DFT results

## tetragonal ThSiTe (#139)
r²SCAN results
bulk modulus: 76 GPa

## tetragonal LuNi$_2$Si$_2$ (#139)
GGA-PBE results
cell volume per atom: 14.6 A^3/atom

## tetragonal K$_2$CaP$_4$O$_{12}$ (#82)
r²SCAN results
formation enthalpy: -2.59 eV/atom

## P4S3Cl2 (P21/m)
r²SCAN+D4 results
density: 1.99 g/cc
decomposition energy ΔE$_d$ (compound minus competing phases): 87 meV/atom

## orthorhombic chromium antimonate (#65)
GGA-PBE results
formation enthalpy: -1.60 eV/atom

## cubic Li$_2$AgBi (#216)
r²SCAN+rVV10 results
net magnetic moment μ: 0.00 μ_B/atom

## NaAgF4 (I4/mcm)
r²SCAN results
cell volume per atom: 13.2 A^3/atom
lab value: volume 13.50 Å³/atom (diffraction)

## cubic Au$_3$Zn (#221)
r²SCAN results
cell volume per atom: 16.7 A^3/atom
lab value: Au3Zn (Cmce): volume 16.26 Å³/atom (diffraction)

## tetragonal CaBiO$_2$I (#107)
G0W0 with the Bethe-Salpeter equation (from r²SCAN) results
remark: estimated for the indirect exciton, with the direct one at 3.78 eV
calculated G0W0+BSE optical gap: 3.46 eV

## rhombohedral aluminum oxide hydroxide (#160), spin-restricted
r²SCAN+rVV10 results
cell volume per atom: 7.8 A^3/atom
lab value: AlO(OH) (Pnma): volume 7.37 Å³/atom (diffraction)

## rhombohedral Ni$_3$CoO$_4$ (#166)
r²SCAN results
formation enthalpy: -1.14 eV/atom

## monoclinic Li$_7$Pr$_2$C (#10)
r²SCAN results
density: 2.47 g/cc
decomposition energy ΔE$_d$ (compound minus competing phases): 21 meV/atom
DOS at the Fermi level: 0.51 per eV per atom

## monoclinic YPt$_2$Sn$_2$ (#11)
r²SCAN results
cell volume per atom: 22.5 A^3/atom

## cubic Cs$_2$LiAlF$_6$ (#225)
HSE results
calculated electronic band gap: 9.17 eV

## sudburyite (PdSb) (P63/mmc), compare: mixture
GGA-PBEsol results
volume V from the PBE functional revised for solids (PBEsol): 20.16 A^3/atom
PBEsol formation energy: -0.458 eV/atom
lab value: volume 20.10 Å³/atom (diffraction)

## hexagonal PuPd$_3$B$_2$ (#191)
GGA-PBE results
cell volume per atom: 14.2 A^3/atom

## cubic Cu$_7$O$_8$ (#225)
r²SCAN results
density: 5.22 g/cc
atomization energy per atom: 3.99 eV/atom
DOS at the Fermi level: 0.35 per eV per atom

## orthorhombic YTa$_3$Ir$_2$B$_4$ (#47)
GGA-PBE results
net magnetic moment μ: 0.00 μ_B/atom

## rhombohedral LuAgMgTe$_3$ (#160)
r²SCAN results
density: 5.99 g/cc
decomposition energy ΔE$_d$ (compound minus competing phases): 31 meV/atom
atomization energy per atom: 3.62 eV/atom

## orthorhombic MgNiP (#62)
r²SCAN results
net magnetic moment μ: 0.00 μ_B/atom

## CuTa3O8 (Amm2), no spin
GGA-PBE results
cell volume per atom: 11.5 A^3/atom

## Nd2Zn6Ge3 (P-62m)
GGA-PBE results
density: 7.13 g/cc
decomposition energy ΔE$_d$ (compound minus competing phases): -12 meV/atom
DOS at the Fermi level: 0.15 per eV per atom

## rhombohedral Tm$_2$Rh$_3$Cu (#166)
the learned potential PET-OMat, at its own relaxed structure and not DFT's results
equilibrium volume predicted by a machine-learned interatomic potential: 17.13 A^3/atom
E$_f$ (MLIP energies, MLIP-relaxed geometries): -0.667 eV/atom
ML-potential decomposition energy (negative if stable, all structures relaxed with the same potential): 27 meV/atom

## Magnéli phase V$_5$O$_9$
r²SCAN+U results
cell volume per atom: 10.1 A^3/atom
lab value: volume 10.00 Å³/atom (diffraction)